Computed values

BaSrZrHfO6 (Pmmm)
functional: GGA-PBE
remark: doubtful: it includes the strain energy of another functional's geometry
formation enthalpy: -3.3 eV/atom

Fe3RhN (Pm-3m)
functional: PET-OMat-S (machine-learned potential)
longitudinal acoustic velocity (polycrystalline average): 4.896 km/s
polycrystalline shear wave velocity: 2.395 km/s
Debye temperature from elastic wave velocities: 357.4 K

orthorhombic CsBaI3 (Pnma, No. 62), -2.25% axial strain along [001] at fixed cross-section
functional: r2SCAN meta-GGA
CBM effective mass: 0.96 m_0

hexagonal HfZr (P-6m2, No. 187), at a pressure of 1.5 GPa
functional: GGA-PBE
a: 3.201 angstrom
c-axis length: 5.103 angstrom
density: 9.892 g/cm^3
avg. NN distance r_NN: 3.150 angstrom
shortest Zr nearest-neighbour distance: 3.150 angstrom
largest Zr–ligand distance in the first coordination shell: 3.201 angstrom

2H-WSe2, under biaxial strain of +2% in the (0001) plane
functional: PBE+D3(BJ)
strain energy per atom: 10.75 meV per atom
direction-averaged in-plane stress σ_ip (positive for tension): 4.359 GPa

ScVC2 (R-3m), +1.5% biaxial strain in the (0001) plane
functional: GGA-PBE
electronic density of states near the Fermi level (within about 0.2 eV): 0.226 states/eV per atom
average electron speed at the Fermi level: 3.904 10⁵ m/s
strain energy per atom: 5.733 meV per atom
direction-averaged in-plane stress σ_ip (positive for tension): 6.320 GPa

cubic diamond (C)
functional: PBEsol+SOC
volume: 6 A^3/atom
experiment: volume 5.67 Å³/atom (diffraction)

Rb6PbO5 (I4mm)
functional: PBE0@PBE
computed electronic band gap: 3.2 eV